xenotime-type ScPO4 | r²SCANh | computed band-gap energy: 6.28 eV; vs lab value: optical gap 7.5 eV (powder, exciton peak in VUV luminescence excitation spectrum)
orthorhombic Cs2Ba3(P2O7)2 (No. 19), with r2SCAN cell and atomic positions | B3LYP | computed band-gap energy: 6.90 eV
LiClO4 (Pnma) | B3LYP | computed band-gap energy: 8.38 eV
Pb4FeSb6S14 (P21/c) | r²SCAN+D4 | computed band-gap energy: 0.60 eV
phenakite-type Li2BeF4 | r²SCAN+D3 | computed band-gap energy: 8.65 eV
orthorhombic Al2W3O12 | PBE0 | computed band-gap energy: 6.97 eV
cubic Ag2MoO4 | r²SCAN+D4 | computed band-gap energy: 2.42 eV; vs lab value: optical gap 3.38 eV (the highest of five samples, the lowest being 3.30 eV, at an unstated temperature, by diffuse reflectance, on a powder)
tetragonal TbPO4 (No. 141) | r²SCANh (remark: 4f levels left out) | computed band-gap energy: 7.63 eV